Simulation summary

Crystal & Symmetry & System & lab value & Method & Remark & Average volume per atom [Å³ per atom] \\
\hline
SrCdSi$_{3}$ & I4mm & - & - & PET-MAD-S 1.6 (machine-learned potential) & - & 21.1 \\
CdZn4Se5 & I-4m2 & - & - & PET-MAD-S 1.6 (machine-learned potential) & - & 23.9 \\
VMoTe$_{4}$ & P2/m & - & - & PET-OMat-S (machine-learned potential) & - & 27.5 \\
sodium lanthanum titanate (NaLaTi$_{2}$O$_{6}$) & Fm$\bar{3}$m & - & - & r2SCAN & - & 11.6 \\
MnFe$_{2}$ & C2/m & ε_[001] = -2.4%, uniaxial & - & MACE-MPA-0 (machine-learned potential) & doubtful & 10.5 \\
AlGa$_{3}$B$_{4}$N$_{4}$P$_{4}$ & P$\bar{6}$m2 & (0001) plane strained biaxially by +1% & - & PET-OMat-S+D3(BJ) (machine-learned potential) & - & 14.8 \\
SnMoS$_{4}$ & P$\bar{6}$m2 & (0001) plane strained biaxially by +0.75% & - & LDA & - & 19.0 \\
Mg3P2 & Pn-3m & - & volume 20.75 Å³/atom (diffraction) & PBE+D3 & - & 21.7 \\